MoMgN₂ (R3m) by r²SCAN → volume 10 A^3/atom; vs experiment: MoMgN2 (P63/mmc): volume = 9.68 Å³/atom (298 K, diffraction)
GaFeSr₃O₆ (Cmmm) by r2SCAN+U → max. atomic moment 3.76 μ_B, magnetization 0.00 T, energy advantage of parallel spin alignment over the best alternative arrangement -47 meV per magnetic atom
Al₂SiO₅(201̄) (C2/m) by r²SCAN → surface energy 1.0 J/m^2
Zn₂SbI (I4̄2d) by r2SCAN+rVV10 → formation energy per atom -0.2 eV/atom
Nb₈YbC₆As₄ (P2/m) by r²SCAN → formation energy per atom -0.6 eV/atom
Ag₂SiO₃ (C2/c) by r²SCAN → volume 15 A^3/atom; vs experiment: Ag2SiO3 (P212121): volume = 13.35 Å³/atom (diffraction)
PdLi₂Br₄ (Cmce) by r2SCAN+rVV10 → bulk modulus B 24 GPa
Pa₃AsN₄ (R3̄m) by r²SCAN → calculated smallest direct band-gap energy Eg,dir 0.75 eV
Lu3SeS (P4/nmm) by r2SCAN+D4 → formation energy per atom -1.5 eV/atom
IrCa₃O₆ (R3̄) by r²SCAN → magnetic moment per atom 0.0 μB per atom
MnZnCa₃O₆ (R3̄c) by r²SCAN → bulk modulus B 137 GPa
Pt₂₄Sc₈B (Pm3̄m), neutral scandium-site vacancy by r²SCAN → vacancy-induced change in total magnetic moment 0.00 μ_B